Computed values

Ga5P2As3 [Imm2], (100) surface, 5.9 Å film | PBEsol | conduction band minimum below the vacuum level: 4.95 eV
BP [P-6m2], nanosheet, 2-layer stack | LDA (remark: doubtful) | conduction band minimum below the vacuum level: 4.89 eV
As4S3Se3, sheet | r2SCAN+rVV10 (remark: doubtful) | conduction band minimum below the vacuum level: 4.39 eV
Ga2AlAsSb2 [P3m1], (11-20) surface, d_slab = 8.5 Å | r²SCAN | conduction band minimum below the vacuum level: 3.96 eV
Cs2SnBr2I4 [I4/mmm], (101) surface, d_slab = 6.8 Å | PBE | conduction band minimum below the vacuum level: 4.88 eV
rock-salt PbSe [Fm-3m], (110) surface, d_slab = 17.4 Å | PBE | conduction band minimum below the vacuum level: 3.82 eV [measured: PbSe (Fm-3m): electron affinity 4.2 eV]
baddeleyite-type HfO2, (010) surface, d_slab = 5.2 Å | PBE0@PBE | conduction band minimum below the vacuum level: 1.32 eV [measured: HfO2 (phase not stated): electron affinity 2.7 eV]
Bi2O2Se [I4/mmm], (101) surface, d_slab = 7.5 Å | PBE | conduction band minimum below the vacuum level: 3.04 eV
chalcopyrite AgInSe2 [I-42d], (110) surface, d_slab = 8.6 Å | r²SCAN | conduction band minimum below the vacuum level: 4.46 eV
ecandrewsite (ZnTiO3), (0001) surface, d_slab = 4.6 Å | PBEsol | conduction band minimum below the vacuum level: 3.29 eV
Sb2SeTe2, S substitutional on Se (S(Se)) in a sheet, 1 out of 7 | PW91 (remark: doubtful) | conduction band minimum below the vacuum level: 4.31 eV
ordered ZnS0.5Se0.5 [P6_3mc], (10-10) surface, d_slab = 3.4 Å | HSE06@PBE | conduction band minimum below the vacuum level: 3.20 eV
Cd3S2Se [Imm2], (010) surface, d_slab = 12.6 Å | HSE06 | conduction band minimum below the vacuum level: 4.14 eV
Bi2S3, nanosheet | HSE06 | conduction band minimum below the vacuum level: 5.20 eV
wurtzite ZnTe [P63mc], (11-20) surface, 6.5 Å film | PBE | conduction band minimum below the vacuum level: 3.43 eV [measured: ZnTe (F-43m): electron affinity 3.53 eV]
R8 Si, (11-20) surface, slab thickness 7.0 Å, H-passivated | LDA | conduction band minimum below the vacuum level: 3.70 eV
Bi2Sb2Se3Te3 [Pm], nanosheet, 1L | HSEsol (remark: doubtful) | conduction band minimum below the vacuum level: 4.79 eV
ordered AlAs0.25Sb0.75 [Cm], (010) surface, d_slab = 10.7 Å | LDA | conduction band minimum below the vacuum level: 4.56 eV
In4Te2SeS [Cm], nanosheet, 2-layer stack | r2SCAN+D3(BJ) (remark: doubtful) | conduction band minimum below the vacuum level: 4.19 eV
4H-SnS2, nanosheet, 3-layer stack | PBE0@PBE | conduction band minimum below the vacuum level: 4.76 eV [measured: SnS2 (P-3m1): electron affinity 4.16 eV (single crystal, 300 K, slight surface contamination, possible band bending, XPS and IPES)]
Ge5SiP6, nanosheet | PBEsol | conduction band minimum below the vacuum level: 3.96 eV
CdCl2 [R-3m], nanosheet, 2-layer stack | PBE+D3 | conduction band minimum below the vacuum level: 4.13 eV
Mg2ZnCl6, Br substituting for Cl (next to 1 Mg and 2 Zn) in a sheet, 1 in 18 | PBE | conduction band minimum below the vacuum level: 3.24 eV
14H-CdI2, nanosheet, 2-layer stack | PBE+D3(BJ) | conduction band minimum below the vacuum level: 3.91 eV